DFT results

formula, symmetry, system, method, result, measured
Ni (nickel), -, -, DFT (PBEsol), second-order elastic constant C12 183.4 GPa; second-order elastic constant C44 148.4 GPa; largest on-site spin moment 0.658 μB; Hill-averaged Poisson ratio 0.296; polycrystalline longitudinal sound velocity 6.284 km s⁻¹; transverse acoustic velocity vT in polycrystalline form 3.382 km s⁻¹, "C12 147.3 GPa (fcc), C44 124.7 GPa (fcc), ordered moment 0.62 μB (for Ni, neutron scattering), Poisson's ratio 0.3 (fcc), longitudinal speed of sound 6.04 km/s (polycrystal, 295 K), transverse speed of sound 3 km/s (isotropic)"
SnWO5, "Pm, no. 6", (001) in-plane biaxial strain of +0.8%, DFT (r2SCAN), directionally averaged hole effective mass (harmonic mean) 2.100 m_e; E_strained − E_unstrained 1.448 meV/atom; mean in-plane stress (negative in compression) 2.101 GPa, -
Cd2AsCl, "R-3m, no. 166", pressurized to 2 GPa, DFT (PBE), cell volume per atom 23.6 A^3/atom, -
AuSbSe2, "P3m1, no. 156", same cell size and shape as AuSbS2, DFT (PBEsol), mean nearest-neighbor separation 2.695 angstrom; avg. NN distance at the Se site (4 neighbors) 2.713 angstrom, -